Simulation summary

formula	symmetry	case	theory	atomic volume [Å3/atom]	experiment
cubic C6 Co1 K2 N6 Na1	No. 225	nonmagnetic calculation	r2SCAN+rVV10	19.4	C6 Co1 K2 N6 Na1 (P21/c): volume 17.07 Å³/atom (296 K, diffraction)
zinc blende CoO	-	-	r2SCAN+rVV10	11.3	CoO (Fm-3m): volume 9.65 Å³/atom (diffraction)
orthorhombic Cl1 I1 Pb1	No. 38	-	r2SCAN+rVV10	29.7	-
rhombohedral Be1 Mn1 O3	No. 167	-	r2SCAN+U	8.3	-
orthorhombic Cu1 F4 Rb1	No. 59	-	DFT-r2SCAN	14.3	-
Nb6RhSn	F4132	-	DFT-PBE	18.0	-
rhombohedral Rh3 Si1 U2	No. 166	-	DFT-PBE	16.9	-
Cs4Fe2O3Se2	P-3m1	-	r2SCAN+rVV10	27.8	-
orthorhombic B1 Ba2 In1 Se5	No. 26	-	DFT-PBE	30.9	-
triclinic P4 Ru1	No. 2	-	DFT-r2SCAN	15.7	-
hexagonal Ga1 Gd1 Pt1	No. 189	-	DFT-r2SCAN	19.9	-
trigonal S1 Tl2	No. 164	-	DFT-r2SCAN	31.9	volume 28.71 Å³/atom (diffraction)